Computed values

Measurements on BaSrTi2O6 (alloy, Pm-3m) find a smallest direct gap of 3.96 eV (film, optical transmittance). GW (G₀W₀@PBE) gives BaSrTi2O6 (space group Cm) a calculated lowest direct band-gap energy E_dir of 3.909 eV. PBEsol0 gives Sn2ZrGeS4Se4 (space group C2, monoclinic) (at the lattice parameters of Sn2TiGeS4Se4) a calculated lowest direct band-gap energy E_dir of 2.927 eV. HSE06@PBE gives InGa3Se4 (space group P3m1, trigonal) a calculated lowest direct band-gap energy E_dir of 1.398 eV. DFT-LDA gives WMoSSe3 (space group P3m1, trigonal) ((0001) plane strained biaxially by +1%) a calculated lowest direct band-gap energy E_dir of 1.343 eV. DFT (PBEsol) gives Si2GeO6 (space group C222) (+1.2% biaxial strain in the (100) plane) a calculated lowest direct band-gap energy E_dir of 4.328 eV. PBE0@PBE gives a freestanding sheet of Sb2S3 a calculated lowest direct band-gap energy E_dir of 2.606 eV. DFT (PBEsol) gives PbSbS2Br (space group C2/m, monoclinic) a calculated lowest direct band-gap energy E_dir of 1.293 eV. PBE+D3(BJ) gives Cd3Ga2SnO8 (space group Cm) (-1% biaxial strain in the (100) plane) a calculated lowest direct band-gap energy E_dir of 0.362 eV. HSE06 hybrid DFT predicts that MgLa2TiO6 (space group R-3, rhombohedral) has a calculated lowest direct band-gap energy E_dir of 4.927 eV. DFT (PBEsol) gives Pb2SnCd2S5 (space group R3m) a calculated lowest direct band-gap energy E_dir of 0.555 eV. HSE06@PBE predicts that KBiHf2O6 (space group Pmm2, orthorhombic) (under uniaxial strain of +1.5% in the [010] direction) has a calculated lowest direct band-gap energy E_dir of 4.847 eV. HSE06 hybrid DFT gives TlBiO3 (space group Pbcm, orthorhombic) (remark: doubtful: the step to a band edge, which was taken from another method's bands, may not hold here) a calculated lowest direct band-gap energy E_dir of 1.058 eV. Experiment gives Ga2AlN3 (alloy, P63mc) a band gap of 4.09 eV (film, photoluminescence peak). HSE06@PBE predicts that Ga2AlN3 (space group P3m1, trigonal) ((10-10) plane strained biaxially by +1.6%) has a calculated lowest direct band-gap energy E_dir of 3.386 eV. Experiment gives BN (hexagonal (h-BN), P63/mmc) a smallest direct gap of 6.4 eV (film, 300 K, photocurrent spectroscopy). DFT (PBEsol) gives wurtzite BN ((11-20) plane strained biaxially by +2%) a calculated lowest direct band-gap energy E_dir of 7.832 eV. r2SCAN meta-GGA predicts that Si3Ge2Sn (space group P3m1, trigonal) ((0001) plane strained biaxially by +1%) has a calculated lowest direct band-gap energy E_dir of 0.361 eV. DFT (PBE) gives HfZr3O8 (space group P-4m2, tetragonal) a calculated lowest direct band-gap energy E_dir of 4.156 eV.